Calculations on KAgGa2S4 [I-42m] with hybrid DFT (HSE06) yield a calculated band-gap energy of 2.14 eV.

With optB88-vdW, we obtain for Zr6MoW3 [Amm2] a calculated band-gap energy of 0.00 eV.

With hybrid DFT (HSE06), we obtain for Al1 Si1 Sr1 [I41md] (on the lattice of SrGaSi) a calculated band-gap energy of 0.00 eV. When unstrained Al1 Si1 Sr1 (phase not stated) is measured, the band gap is 0 eV (a metal, no gap).

With HISS+SOC, we obtain for Ga4 Pt1 Zn3 [P4/mmm] a calculated band-gap energy of 0.00 eV.

With HSEsol, we obtain for Ru1 Ta3 W2 [P4/mmm] a calculated band-gap energy of 0.00 eV.

With r2SCANh, we obtain for zinc-blende AlP [F-43m] (+0.5% biaxial strain in the (110) plane) a calculated band-gap energy of 2.37 eV. As measured, unstrained AlP (F-43m) has a band gap of 2.45 eV (300 K, indirect).

With SOGGA11-X, we obtain for Cd1 Hg2 S3 Te1 Zn1 [Cm] a calculated band-gap energy of 2.07 eV.

Calculations on B2 Ni1 [P63/mmc] with HSEsol yield a calculated band-gap energy of 0.00 eV.

Calculations on Al1 As3 In2 [C2221] with HSE12 yield a calculated band-gap energy of 1.39 eV.

Calculations on Hg1 Se1 Te2 Zn2 [Imm2] (+1% uniaxial strain along [010], other dimensions held) with rSCAN yield a calculated band-gap energy of 0.59 eV.

With hybrid DFT (HSE06), we obtain for zirconium oxide [P42/nmc] (+1% uniaxial strain along [001]) a calculated band-gap energy of 5.76 eV. As measured, unstrained ZrO2 (tetragonal, P42/nmc) has a band gap of 5.8 eV.

Calculations on As3 Ga3 In1 Sb1 [Amm2] (at 1 GPa) with PBEsol+D3(BJ) yield a calculated band-gap energy of 0.00 eV.

With OFR2, we obtain for Ge4 Hf4 Pd1 Pt3 [P-43m] a calculated band-gap energy of 0.97 eV.

Calculations on Ag2 Al3 Pd2 [Imm2] with hybrid DFT (HSE06) (remark: doubtful: it relaxed to a cell whose proportions differ from the given one's by over 8%) yield a calculated band-gap energy of 0.00 eV.

Calculations on Hf1 O1 Se1 [P4/nmm] (on the lattice of HfOS) with DFT (PBEsol) yield a calculated band-gap energy of 0.27 eV.

Calculations on Ga2AlBP4 [I-42m] with hybrid DFT (HSE06) yield a calculated band-gap energy of 1.81 eV.

Calculations on MoTa4NbC6 [P3m1] with hybrid DFT (HSE06) yield a calculated band-gap energy of 0.00 eV.

With r2SCANh, we obtain for C2 N2 Ni1 S2 [C2/m] a calculated band-gap energy of 2.50 eV. In the lab, it shows a band gap of 2.5 eV (powder, diffuse reflectance).

With hybrid DFT (HSE06), we obtain for B2 Li2 S1 Se1 Te2 [C2] a calculated band-gap energy of 2.31 eV.

With hybrid DFT (HSE06), we obtain for Ba2 La4 O7 S1 [R3m] (+3% biaxial strain in the (0001) plane) a calculated band-gap energy of 4.62 eV.

With r2SCAN0, we obtain for Ca2SSe [P4/mmm] a calculated band-gap energy of 4.19 eV.

With hybrid DFT (HSE06), we obtain for Ba2 In1 Ni2 [R-3m] a calculated band-gap energy of 0.00 eV.

Calculations on Au3 Pd1 Ti2 [P4mm] with r2SCAN+SOC yield a calculated band-gap energy of 0.00 eV.

Calculations on Cu1 Hf1 Ni4 [F-43m] (on the lattice of TaNi4Cu) with DFT (r2SCAN) yield a calculated band-gap energy of 0.00 eV.